Calculated properties

| crystal | space group | case | theory | remark | highest phonon wavenumber at q = 0 (without LO–TO splitting) [cm⁻¹] | experiment |
|---|---|---|---|---|---|---|
| MoGeC2 | P3m1 | - | PBEsol | without LO-TO splitting | 709 | - |
| PtH4 | I41md | - | PET-OMAD-S (machine-learned potential) | without LO-TO splitting | 2254 | - |
| Ga₂TiSc | No. 25 | - | PET-OMAD-S (machine-learned potential) | without LO-TO splitting | 279 | - |
| Ti4AlC2As | P-6m2 | - | MACE-MPA-0 (machine-learned potential) | without LO-TO splitting | 540 | - |
| SiGe | No. 156 | +3.6% uniaxial strain along [11-20] | GFN1-xTB (tight binding) | without LO-TO splitting | 420 | Si0.5Ge0.5 (diamond-type random alloy, Fd-3m): highest zone-centre phonon 490 cm⁻¹ (film, 300 K, Raman scattering) |
| Ba2Nb2O7 | Cmc21 | - | SevenNet-l3i5 (machine-learned potential) | without LO-TO splitting | 834 | - |
| SnNbSr₂O₆ | No. 123 | - | MACE-MPA-0 (machine-learned potential) | without LO-TO splitting | 596 | - |
| Ni₂Pd₄Ge₃ | No. 38 | - | PET-OMat-S (machine-learned potential) | without LO-TO splitting | 258 | - |
| chalcopyrite magnesium silicon nitride | - | -3.6% biaxial strain in the (001) plane | LDA | without LO-TO splitting | 895 | unstrained MgSiN2 (wurtzite-derived orthorhombic, Pna21): highest zone-centre phonon 1026 cm⁻¹ (powder, Raman) |
| TaSi | No. 65 | - | LDA | without LO-TO splitting | 404 | - |
| eitelite MgNa₂C₂O₆ | - | at 7.5 GPa | PBE | without LO-TO splitting | 1448 | - |
| CoZrGe₂Si₂ | No. 160 | - | MACE-MPA-0 (machine-learned potential) | without LO-TO splitting | 383 | - |
| ZnHgSeTe | No. 156 | +3% biaxial strain in the (11-20) plane, other dimensions held | PET-OMat-S (machine-learned potential) | without LO-TO splitting | 168 | - |
| Sr3HfZr2O9 | P4/mmm | - | SevenNet-l3i5 (machine-learned potential) | without LO-TO splitting | 749 | - |
| Ir2PtNiAl4 | Pm | - | SevenNet-0 (machine-learned potential) | without LO-TO splitting | 333 | - |
| Mo2SeS3 | - | sheet, -0.8% biaxial strain in its plane | GFN1-xTB (tight binding) | without LO-TO splitting | 399 | - |
| CdCl2 | R-3m | +2% biaxial strain in the (0001) plane | PBE+D3(BJ) | without LO-TO splitting | 219 | - |
| Mg2PbSi | P63/mmc | - | MACE-MPA-0 (machine-learned potential) | without LO-TO splitting | 223 | - |
| GaInSe₂ | - | sheet | LDA | without LO-TO splitting | 274 | - |
| CrW₂Ta₂Zr | No. 12 | - | PET-OMat-S (machine-learned potential) | without LO-TO splitting | 365 | - |
| fluorite-type platinum dialuminide | No. 225 | - | PET-OMat-S (machine-learned potential) | without LO-TO splitting | 269 | - |
| TaNb3N4 | Pmm2 | +3% biaxial strain in the (001) plane | PET-OMat-S (machine-learned potential) | without LO-TO splitting | 598 | - |
| BeBrCl | No. 55 | -1% uniaxial strain along [001] | PBE+D3(BJ) | without LO-TO splitting | 657 | - |
| ZnSnO₂ | No. 11 | - | MACE-MPA-0+D3(BJ) (machine-learned potential) | without LO-TO splitting | 545 | - |
| Al₃Ga₅Se₈ | No. 156 | -1% biaxial strain in the (0001) plane | PBE+D3(BJ) | without LO-TO splitting | 419 | - |
| SnGe₇Pb₄ | No. 156 | - | PET-MAD-S 1.6 (machine-learned potential) | without LO-TO splitting | 256 | - |
| Al₂Mo | No. 123 | -1.5% biaxial strain in the (001) plane | EAM (force field) | without LO-TO splitting | 268 | - |
| In2PAs | P-4m2 | +0.8% biaxial strain in the (110) plane | LDA | without LO-TO splitting | 304 | - |
| dicobalt phosphide (Co₂P) | No. 225 | - | optB86b-vdW | without LO-TO splitting | 409 | - |
| Mg₂Pt | No. 225 | - | PBEsol | without LO-TO splitting | 280 | - |
| Cu₂Ru | No. 225 | - | PBE | without LO-TO splitting | 214 | - |
| AlIn₂P₂As | No. 156 | - | PBE | without LO-TO splitting | 363 | - |